PBEsol+D3(BJ) run on BiSb (bismuth antimonide) [P4/mmm, #123], starting from the P4/mmm structure finished: electronic DOS in a window of about ±0.2 eV centered on the Fermi energy = 0.575 states/eV per atom
r2SCAN+D4 run on BiSbSe3 [R3m, #160], ordered R3m structure with 50% unlike-atom pairs (remark: doubtful: it includes the strain energy of another functional's geometry) finished: E_f = -0.35 eV per atom
MACE-MPA-0 (machine-learned potential) run on TiZr2VN4 [P4mm] finished: bulk modulus B_0 = 230 GPa
r2SCAN meta-GGA run on Fe2CoMo3O12 [Cmm2] finished: magnetic moment per atom = 0.17 Bohr magnetons per atom
revTPSS run on CdMn2O4 [Fddd] finished: conduction-band effective mass = 0.87 m_e
B3PW91 run on PbCdSe2 [P3m1] finished: calculated direct band gap = 2.639 eV
DFT (PBEsol) run on rhombohedral AlLaO3 [R-3c, #167], uniaxially strained by +2% along [0001] finished: minimum optical phonon frequency ω_min at the Γ point (imaginary modes negative) = -58.64 1/cm, ε_∞ (isotropic average) = 4.760 [observed: unstrained AlLaO3 (perovskite, R-3c): electronic permittivity = 4.51 (single crystal, FTIR reflectivity with factorized TO-LO fit)]
DFT (PBEsol) run on CrTaO4 (chromium tantalum oxide) [Cmmm, #65] finished: volume = 10.7 Å^3/atom